Calculated properties

compound, space group, case, measured, method, remark, result
copper niobium sulfide Cu3NbS4, P-42m, -, "Cu3NbS4 (P-43m): volume 20.80 Å³/atom (294 K, diffraction)", DFT-PBE, -, V/N 19.5 Å3/atom
LiScAl2O5, Cmcm, -, -, DFT-HSE06, -, calculated minimum direct energy gap 4.85 eV
cesium vanadium iodide CsVI3, P63/mmc, -, -, DFT-r2SCAN, -, formation enthalpy -1.27 eV/atom
potassium iron oxide KFeO2, Pna21, -, KFeO2 (Pbca): volume 15.55 Å³/atom (diffraction), r2SCAN+U, -, V/N 16.1 Å3/atom
SrAuF, P4/nmm, -, -, PBE0, -, calculated band gap 1.44 eV
VPt3 intermetallic, P63/mmc, nonmagnetic calculation, -, DFT-PBE, -, crystal density 17.66 g/cc; cohesive energy 5.94 eV/atom; total density of states (TDOS) at E_F 1.37 per eV per atom
copper iron vanadium oxide Cu2FeVO4, P21/m, -, -, r2SCAN+U, -, FM stabilisation energy with both spin configurations on a common structure -35.9 meV per magnetic atom; change in E_AFM − E_FM per 1% volume expansion 3.35 meV per magnetic atom; relative volume excess of the ferromagnetic state over the antiparallel spin state 0.75 %; moment magnitude with parallel spin alignment relative to that with antiparallel alignment 1.02; relative reduction in E_FM − E_AFM at ΔV/V = +1% 9.3 %; E_↑↑ − E_↑↓ with the same cell and atomic positions for both spin configurations 36 meV per magnetic atom
Gd2MoRu3 intermetallic, P63/mmc, -, -, DFT-r2SCAN, -, "largest atom-resolved magnetic moment 7.12 Bohr magnetons; magnetic polarization J 1.47 T; absolute value of the spin polarization at E_F 29 %; lowest energy among non-FM spin configurations, referenced to FM 20 meV per magnetic atom"
L12 HfRh3, -, -, -, DFT-PBE, -, modulus of rigidity (G) 115.1 GPa; Young modulus 294 GPa
SmOI, P4/nmm, -, -, DFT-PBE, 4f levels left out, calculated minimum direct energy gap 3.90 eV
rubidium lithium lanthanum chloride Rb2LiLaCl6, P21/c, -, -, r2SCAN+rVV10, -, modulus of rigidity (G) 8.9 GPa; Young modulus 24 GPa
titanium vanadium nitride TiVN2, Fd-3m, -, -, DFT-r2SCAN, -, calculated band gap 0.00 eV